Calculated properties

ordered InSe0.75S0.25 (No. 156), Bi(Se) defect (site 2 of 3), dopant: Bi, 16.7% by PBE+D3(BJ) → theoretical E_gap (HOMO-LUMO) 0.000 eV
TiCoSi (P-62m) by DFT-PBEsol → near-Fermi-level density of states (DOS, window half-width ≈ 0.4 eV) 0.704 states/eV per atom
Ge2SiN4 (No. 122), Ga(Ge) defect, 1/8 substitution by DFT-PBEsol → total magnetic moment per cell 0.999 μ_B, largest on-site spin moment 0.074 μ_B
ordered LiTa0.5Nb0.5O3 (No. 146) by PBE0@PBE → theoretical maximum gap around the Fermi energy 6.148 eV, theoretical E_gap (HOMO-LUMO) 6.148 eV
Ta2PdS3Se3 (No. 8) by DFT-r2SCAN (remark: doubtful: it includes the strain energy of another functional's geometry) → heat of formation -0.88 eV per atom
ordered K0.75Na0.25Au2 (No. 156) by DFT-PBE → near-Fermi-level density of states (DOS, window half-width ≈ 0.4 eV) 0.242 states/eV per atom, energy relative to the composition-weighted average of KAu2 and NaAu2 in their P63/mmc forms 7.030 meV/atom
Sr-122 (No. 139) by DFT-r2SCAN (remark: doubtful) → near-Fermi-level density of states (DOS, window half-width ≈ 0.2 eV) 0.608 states/eV per atom
MgSn5O6 (Pmm2), sheet, 1 layer by rVV10 (remark: doubtful: it relaxed to a cell whose proportions differ from the given one's by over 8%) → harmonic mean of the directional hole effective masses 5.661 m_0
PtNi, (110) thin film, parent-cubic {100} orientation, thickness of about 8 Å, with replacement of the outermost platinum by gold by DFT-PBE → WF 5.14 eV
HfZrTi2O8 (Pm) by DFT-PBEsol → highest Γ-point phonon frequency of the simulation cell 722.6 cm^-1
magnesium metasilicate, (001) thin film, ~7 Å thick, outermost O replaced by Se by vdW-DF-C09 → CBM depth below vacuum 4.02 eV
bcc gold(1 1 0), 9.2 Å slab by EAM (force field) → specific surface energy 1.21 J/m^2 [measured: Au (Fm-3m): mean surface energy 1.41 J/m² (at melting point, in vacuum, zero creep)]
WIrO5 (No. 38) by DFT-PBE → lattice constant a 3.790 Å, b-axis lattice constant 3.947 Å, c lattice constant 12.45 Å, crystallographic density Dx 8.133 g/cm3, mean nearest-neighbor separation 1.901 Å, shortest interatomic distance 1.795 Å
CoLuTeSe(11-20) (No. 156), 5.6 Å slab by DFT (LDA) → mean nearest-neighbor separation 2.443 Å, z_max − z_min of the slab's atomic positions 4.006 Å, shortest interatomic distance 2.238 Å
WMoN2 (P3m1) by DFT-PBE → near-Fermi-level density of states (DOS, window half-width ≈ 0.2 eV) 0.638 states/eV per atom, average Fermi velocity 3.764 10⁵ m/s
ordered Sb2S1.5Te1.5 (No. 8), free-standing 2D crystal, 1-layer-thick film by DFT (LDA) (remark: doubtful: it includes the strain energy of another functional's geometry) → heat of formation -0.13 eV per atom
WTiGe2Si2 (No. 5) by PET-MAD-S 1.6 (machine-learned potential) → mean atomic volume 14.4 Å3/atom
ordered WSe0.5Te1.5 (No. 12), free-standing 2D crystal, thickness of 2 layers by GLLB-SC → harmonic mean of the directional hole effective masses 0.418 m_0
VHfSi4 (No. 6) by r2SCAN+D3(BJ) → mean atomic volume 14.3 Å3/atom
Pd2Ca2Ge(1 0 0) (No. 43), 4.9 Å slab by DFT-PBEsol → mean nearest-neighbor separation 2.620 Å, z_max − z_min of the slab's atomic positions 4.112 Å, shortest interatomic distance 2.434 Å
ordered Ta0.5Nb0.5C (No. 123), neutral Va(Nb) defect, cell size N_atoms = 32 by DFT-PBEsol → near-Fermi-level density of states (DOS, window half-width ≈ 0.4 eV) 0.327 states/eV per atom
Sb2SeTe2, free-standing 2D crystal by DFT-PBEsol (remark: doubtful) → E_vac − E_VBM 5.47 eV
zinc blende aluminium phosphide (No. 216) by HSE06@PBE → theoretical smallest direct gap 4.147 eV [measured: smallest direct gap 3.62 eV (experimental value from Madelung's handbook)]
VSi3C4 (P3m1), P substituting for C (site 3 of 4), 1 in 16 by DFT-PBEsol → ΔE_sub 1.52 eV
zinc blende Si0.5Ge0.5 (No. 216) by revPBE → theoretical VBM–CBM gap 0.67 eV [measured: Si0.5Ge0.5 (alloy, amorphous): optical gap 1.43 eV (film, hydrogenated a-Si,Ge:H, about 50 at.% Ge, magnetron sputtered, Tauc plot)]
MgDy (Pm-3m) by LDA (VWN) → net magnetization 2.39 μB per atom
manganese(II) telluride (No. 164) by DFT-PBEsol → lattice constant a 3.987 Å, c lattice constant 6.241 Å
CdBiO2Br (P21/m) by PBE+D3(BJ) → mean nearest-neighbour (NN) separation for bromine 2.680 Å
alpha-stannous oxide, In(Sn) defect, 1/16 substitution by rVV10 → ΔE_sub 0.53 eV
ordered Ga0.4Al0.6P0.6As0.4 (No. 8) by DFT-PBE → theoretical smallest direct gap 1.770 eV
HgI2-type zinc dichloride, free-standing 2D crystal, thickness of 3 layers by PBE+D3(BJ) → E_vac − E_VBM 7.67 eV
ordered Ge0.25Si0.75O2 (No. 5), Al(Si) defect (site 1 of 2), 1/6 substitution by DFT-r2SCAN → theoretical maximum gap around the Fermi energy 5.178 eV, theoretical E_gap (HOMO-LUMO) 0.085 eV